DFT results

crystal; space group; case; functional; remark; result; expt.
half-Heusler DyPtBi; -; -; DFT (PBE); not the ground state; "density of states within about 0.2 eV of the Fermi level 2.689 states/eV per atom; mean Fermi velocity 0.581 10⁵ m/s; spin polarisation near the Fermi level -91.27 %; largest spin moment on one atom 4.666 μB"; -
ScGe2GaTe5; P3m1, No. 156; -; rev-vdW-DF2; -; density of states within about 0.2 eV of the Fermi level 0.411 states/eV per atom; -
NaZn2Ge2; I4/mmm, No. 139; using the SrZn2Ge2 cell parameters; r2SCAN meta-GGA; -; density of states within about 0.2 eV of the Fermi level 0.226 states/eV per atom; -
TiNbC2; R-3m, No. 166; -; r2SCAN meta-GGA; -; "density of states within about 0.2 eV of the Fermi level 0.302 states/eV per atom; mean Fermi velocity 6.491 10⁵ m/s"; -
AlB2-type ZrB2; -; -; r2SCAN meta-GGA; -; "density of states within about 0.2 eV of the Fermi level 0.100 states/eV per atom; shear modulus (Hill average) 238.5 GPa; Young's modulus (Hill average) 539.3 GPa; elastic constant C11 578.6 GPa; elastic constant C12 55.03 GPa; elastic constant C13 121.8 GPa"; shear modulus 225 GPa (ceramic), Young's modulus 489 GPa (ceramic, 298 K, 99.8% dense), C11 567.8 GPa (single crystal, 300 K), C12 56.9 GPa (single crystal, 300 K), C13 120.5 GPa (single crystal, 300 K)
NbTaC2; P4/mmm; on the lattice of ZrTaC2; r2SCAN meta-GGA; -; "density of states within about 0.2 eV of the Fermi level 0.350 states/eV per atom; mean Fermi velocity 8.480 10⁵ m/s; shear modulus (Hill average) 186.7 GPa; Young's modulus (Hill average) 444.9 GPa; elastic constant C11 478.9 GPa; elastic constant C12 126.3 GPa"; -
antiperovskite MgCNi3; -; -2.4% biaxial strain parallel to (001), zero out-of-plane strain; DFT (PBE); -; density of states within about 0.2 eV of the Fermi level 0.839 states/eV per atom; -
Ta2Ga; P63/mmc; -; DFT (PBEsol); -; density of states within about 0.2 eV of the Fermi level 0.717 states/eV per atom; -